{"compound": "NiSi3P4", "space_group": "I-42m", "method": "r²SCAN", "average volume per atom [A^3/atom]": 17.3, "experimental value": "volume 17.22 Å³/atom (diffraction)"}
{"compound": "ScPt6Sn", "space_group": "Fm-3m", "method": "r²SCAN", "average volume per atom [A^3/atom]": 16.0}
{"compound": "BiZnO2Cl", "space_group": "P21/m", "method": "r2SCAN+rVV10", "average volume per atom [A^3/atom]": 17.7}
{"compound": "AgCdAlTe3", "space_group": "C222_1", "method": "HSE", "average volume per atom [A^3/atom]": 32.2}
{"compound": "Sr3MgIn", "space_group": "Cmcm", "method": "r2SCAN+rVV10", "average volume per atom [A^3/atom]": 38.1}
{"compound": "nitrosyl fluoride", "space_group": "P2_12_12_1", "method": "rev-vdW-DF2", "average volume per atom [A^3/atom]": 14.9}
{"compound": "SrLaGa3O7", "space_group": "Cmm2", "method": "r²SCAN", "average volume per atom [A^3/atom]": 14.4}
{"compound": "Ta2Te", "space_group": "P4/nmm", "method": "vdW-DF3-opt2", "average volume per atom [A^3/atom]": 21.5}